Within PET-MAD-S 1.6 (machine-learned potential), Ti4Si3Pd (space group P4/mmm) is found to have a shear modulus (VRH average) of 73.19 GPa, a polycrystalline Young's modulus (Hill) of 188.7 GPa, a Poisson's ratio (Voigt–Reuss–Hill average) of 0.289, a v_L (polycrystal) of 6.708 km/s, a S-wave velocity of the polycrystalline material of 3.656 km/s and a θ_D from elastic constants of 498.1 K.
Zr3BN (space group R-3) was studied in r²SCAN, where its theoretical density equals 6.297 g/cc, its mean nearest-neighbour distance equals 2.301 Å, its unit-cell edge length a equals 5.791 Å, its lattice parameter c equals 16.26 Å and its average of the 6 shortest interatomic distances from the B site equals 2.394 Å.
Ta4AlC2As (space group P-6m2) was studied in LDA, where its enthalpy of formation equals -0.59 eV per atom.
In10PN (space group P2/m) was studied in HSE06, where its volume per atom equals 24.1 Å³/atom.
Measurements on unstrained Li3TaO4 (alloy, Fm-3m) find a smallest direct gap of 4.95 eV (diffuse reflectance). Within HSE06, Li3TaO4 (space group C2/m) (+2% biaxial strain in the (001) plane, other dimensions held) is found to have a calculated E_g (direct) of 4.065 eV.
Within LDA, Cd4S2SeTe (space group Amm2) is found to have a volume per atom of 26.6 Å³/atom.
GaAl3BAs5 (space group R3m) was studied in GFN1-xTB (tight binding), where its K_0 equals 77 GPa.
Within EAM (force field), PtNiCu2 (space group P4/mmm) is found to have a shear modulus (VRH average) of 58.96 GPa, a polycrystalline Young's modulus (Hill) of 159.5 GPa, a C11 of 229.3 GPa, a C12 of 172.0 GPa, a C13 of 154.8 GPa and a C33 of 208.1 GPa.
Within HSE06+D3, Ga2TeS (space group P6_3mc) (at 3 GPa) is found to have a calculated bandgap energy of 1.26 eV.
VNi6Bi (space group P4/mmm) (-1% biaxial strain in the (001) plane) was studied in HISS, where its volume per atom equals 11.9 Å³/atom.
Within r²SCAN, ZrAuGe2 (space group P4/nmm) (on the lattice of ZrCuGe2) is found to have a mean nearest-neighbour distance of 2.702 Å and an average of the 8 shortest interatomic distances from the Au site of 2.695 Å.
Within HISS, In4NAs3 (space group Cm) is found to have a volume per atom of 24.1 Å³/atom.
NiB2 (space group Pmmn) was studied in MS-B86bl, where its enthalpy of formation equals 0.04 eV per atom.
Within HSE03, FePt2Ni (space group P4/mmm) (+1% biaxial strain in the (001) plane, other dimensions held) is found to have an electronic density of states near the Fermi level (within about 0.2 eV) of 0.306 states/eV per atom, a spin polarization near the Fermi level of -46.53 %, a largest on-site spin moment of 3.757 Bohr magnetons, a strain energy E_s of 3.876 meV atom⁻¹ and a mean in-plane normal stress in the tension-positive convention of 4.453 GPa.
Ca2Sn3 (space group Immm) was studied in SOGGA, where its volume per atom equals 28.4 Å³/atom.
Within PBEsol, InBiO2 (space group P6_3/mmc) (remark: without LO-TO splitting) is found to have a maximum zone-center phonon frequency (no LO-TO splitting) of 508 cm⁻¹.
Within PBEsol, half-Heusler ScRhTe is found to have an enthalpy of formation of -1.09 eV per atom.
B19 WIr (space group Pmma) (-0.75% biaxial strain in the (010) plane) was studied in SevenNet-0 (machine-learned potential), where its strain energy E_s equals 2.271 meV atom⁻¹ and its mean in-plane normal stress in the tension-positive convention equals -3.052 GPa.
Within SOGGA, CaMgZn2Al (space group I-4m2) (-1.5% biaxial strain in the (001) plane) is found to have an electronic density of states near the Fermi level (within about 0.2 eV) of 0.504 states/eV per atom and a mean in-plane normal stress in the tension-positive convention of -0.803 GPa.
Experimentally, GeO2 (phase not stated) has a formation enthalpy of -128.6 kcal/mol (298 K). Within r²SCAN+D3(BJ), GeO2 (space group C2/m) (remark: doubtful: it includes the strain energy of another functional's geometry) is found to have an enthalpy of formation of -1.82 eV per atom.
Within MACE-MPA-0 (machine-learned potential), Zr4NiCu (space group Cmmm) is found to have an enthalpy of formation of -0.20 eV per atom.
Within PBEsol, PdAlTe4 (space group P-1) is found to have a unit-cell edge length a of 4.054 Å, a unit-cell edge length b of 6.637 Å, a lattice parameter c of 6.733 Å, a theoretical density of 7.119 g/cc, a mean nearest-neighbour distance of 2.704 Å and an average bond length from Al to its 6 closest atoms of 2.765 Å.
Within PET-OMat-S (machine-learned potential), SrCaPt2Ge6 (space group Amm2) is found to have an enthalpy of formation of -0.60 eV per atom.
Within optB86b-vdW, IrRhPt10 (space group I4/mmm) is found to have a volume per atom of 15.2 Å³/atom.